Calculated properties

| Formula | Symmetry | System | Theory | Volume per atom [A^3/atom] | experiment |
|---|---|---|---|---|---|
| PbZrO3 | No. 62 | +3% uniaxial deformation along [010] | PET-OMat-S+D3(BJ) (machine-learned potential) | 14 | unstrained PbZrO3 (Pbam): volume 14.27 Å³/atom (100 K, diffraction) |
| ScCu2 | I4/mmm | at 15 GPa | PET-OMAD-S (machine-learned potential) | 13 | - |
| TlAlF4 | No. 140 | - | LDA | 13 | volume 14.11 Å³/atom (diffraction) |
| CoNi3Si8 | No. 65 | -2% uniaxial deformation along [001] | GFN1-xTB (tight binding) | 15 | - |